DFT results

At the DD-RSH-CAM with spin-orbit coupling level, BiSbBr6 (space group R3) shows a computed band gap of 3.2 eV. At the HSE06 hybrid DFT level, KGeBr₃ (space group #161) shows a computed band gap of 2.3 eV. At the HSE06 hybrid DFT level, MgMo2S7 (space group P-421m) shows a computed band gap of 2.0 eV. At the HSE06 hybrid DFT level, SrRa₂TeO₆ (space group #225) shows a computed band gap of 5.0 eV. At the HSE06 hybrid DFT level, Mo₂AcRbO₈ (space group #119) shows a computed band gap of 5.3 eV. When RbH (Fm-3m) is measured, the optical gap is 4.91 eV (at an unstated temperature, by optical transmission). According to HSE06 hybrid DFT, rock-salt RbH (space group Fm-3m) has a computed band gap of 3.9 eV. In the lab, ThNCl (P4/nmm) shows a band gap of 3.79 eV (UV-vis diffuse reflectance). According to r²SCAN+rVV10, ThNCl (space group #129) has a computed band gap of 2.7 eV. According to r2SCAN meta-GGA, Al₄Y₂La (space group #71) has a computed band gap of 0.0 eV. At the HSE06 hybrid DFT level, Al₃In₂Cu₅O₁₀ (space group #2) shows a computed band gap of 2.6 eV. According to HSE06 hybrid DFT, SnPbO₂ (space group #51) has a computed band gap of 0.9 eV. At the HSE06 hybrid DFT level, ZrNa₂S₃ (space group #12) shows a computed band gap of 2.7 eV. Experimentally, BaIn2O4 (monoclinic, P21/c) has a band gap of 2.8 eV (powder, diffuse reflectance). According to DD-r²SCANH with spin-orbit coupling, BaIn2O4 (space group P21/m) has a computed band gap of 4.9 eV.